DFT results

According to MACE-MPA-0 (machine-learned potential), ScVIr6B (F-43m) (remark: without LO-TO splitting) has a highest zone-center phonon frequency of 684 cm⁻¹. At the PBE+D3(BJ) level, 3R-WS2 (R3m) (at 1.5 GPa) (remark: without LO-TO splitting) shows a highest zone-center phonon frequency of 436 cm⁻¹. As measured, WS2 (P63/mmc) at ambient pressure has a highest zone-centre phonon of 438.3 cm⁻¹ (powder, 300 K, infrared reflectance). At the SevenNet-l3i5+D3(BJ) (machine-learned potential) level, Br7ITaY (No. 1) (remark: without LO-TO splitting) shows a highest zone-center phonon frequency of 253 cm⁻¹. According to PET-OMAD-S (machine-learned potential), trigonal Te ((10-10)-plane biaxial strain: +1.5%, cell clamped out of plane) (remark: without LO-TO splitting) has a highest zone-center phonon frequency of 118 cm⁻¹. As measured, unstrained Te (hexagonal (trigonal) tellurium, P3121) has a highest zone-centre phonon of 141.1 cm⁻¹ (Raman). At the GGA-PBEsol level, CsNaNb2O6 (No. 123) (remark: without LO-TO splitting) shows a highest zone-center phonon frequency of 796 cm⁻¹. At the GGA-PBEsol level, GaAlAsSb (P3m1) (-1% biaxial strain in the (0001) plane) (remark: without LO-TO splitting) shows a highest zone-center phonon frequency of 334 cm⁻¹. According to Tersoff (force field), Ge7Si (Amm2) (remark: without LO-TO splitting) has a highest zone-center phonon frequency of 419 cm⁻¹. According to MACE-MPA-0 (machine-learned potential), GeHf2O8Si (No. 156) (remark: without LO-TO splitting) has a highest zone-center phonon frequency of 1024 cm⁻¹. According to MACE-MPA-0 (machine-learned potential), AsBiMn2Na2 (No. 99) (remark: without LO-TO splitting) has a highest zone-center phonon frequency of 191 cm⁻¹. According to PET-MAD-S 1.6 (machine-learned potential), C3TiV2 (No. 164) (remark: without LO-TO splitting) has a highest zone-center phonon frequency of 696 cm⁻¹. According to MACE-MPA-0 (machine-learned potential), Al2As3GaInSb (No. 38) (remark: without LO-TO splitting) has a highest zone-center phonon frequency of 334 cm⁻¹. According to GGA-PBEsol, CsCl-type AlFe (-1% strain applied along the [001] axis) (remark: without LO-TO splitting) has a highest zone-center phonon frequency of 363 cm⁻¹. According to MACE-MPA-0 (machine-learned potential), Pb2SnCrS6 (Amm2) (remark: without LO-TO splitting) has a highest zone-center phonon frequency of 431 cm⁻¹. According to MACE-MPA-0 (machine-learned potential), BGaP2 (No. 115) (remark: without LO-TO splitting) has a highest zone-center phonon frequency of 493 cm⁻¹. According to SevenNet-0 (machine-learned potential), CaO6SrZr2 (No. 123) (remark: without LO-TO splitting) has a highest zone-center phonon frequency of 793 cm⁻¹. According to PET-OMAD-S (machine-learned potential), HgSb3 (No. 221) (remark: without LO-TO splitting) has a highest zone-center phonon frequency of 97 cm⁻¹.